MEAM (force field) run on orthorhombic PdNi3 (No. 65), -2.4% biaxial strain in the (100) plane finished: average volume per atom = 11.8 A^3/atom
DFT (PBEsol) run on TiAl3O6 (R3) finished: average volume per atom = 9.1 A^3/atom
r2SCAN+D3(BJ) run on TlGaPAs (Pmm2), +2% uniaxial strain along [001] finished: average volume per atom = 24.9 A^3/atom
r2SCAN meta-GGA run on rhombohedral Hf3Zr2N5 (No. 166), +2% uniaxial strain along [1-100] finished: average volume per atom = 11.8 A^3/atom
PET-OMat-S (machine-learned potential) run on cubic gallium phosphide (GaP) (No. 205) finished: average volume per atom = 19.2 A^3/atom; vs observed: GaP (F-43m): volume 20.24 Å³/atom (diffraction)
DFT (PBE) run on monoclinic W7Ta (No. 12) finished: average volume per atom = 16.3 A^3/atom
GFN1-xTB (tight binding) run on orthorhombic SiGe7 (No. 25) finished: average volume per atom = 24.0 A^3/atom
revPBE run on orthorhombic Sr2OCl2 (No. 65), at 6 GPa finished: average volume per atom = 22.2 A^3/atom
optB88-vdW run on rock-salt SnTe (Fm-3m) finished: average volume per atom = 34.3 A^3/atom; vs observed: volume 31.45 Å³/atom (diffraction)
r2SCAN+rVV10 run on hexagonal Au2Nb3S6Te (No. 189) finished: average volume per atom = 19.2 A^3/atom
DFT (PBEsol) run on trigonal GeSi3 (No. 156), at 0.5 GPa finished: average volume per atom = 20.6 A^3/atom
DFT (PBEsol) run on TaSbS5 (I4mm) finished: average volume per atom = 32.8 A^3/atom
SevenNet-l3i5 (machine-learned potential) run on CsTiBr3 (P63/mmc) finished: average volume per atom = 33.0 A^3/atom; vs observed: volume 32.27 Å³/atom (diffraction)
PET-MAD-S 1.6 (machine-learned potential) run on orthorhombic TiAlAs (No. 43), +2.4% biaxial strain in the (001) plane finished: average volume per atom = 16.5 A^3/atom
DFT (PBEsol) run on orthorhombic RuNi2Si6 (No. 71) finished: average volume per atom = 13.6 A^3/atom
PET-OMat-S+D3(BJ) (machine-learned potential) run on monoclinic WMo3S6Se2 (No. 8), at 1.5 GPa finished: average volume per atom = 17.6 A^3/atom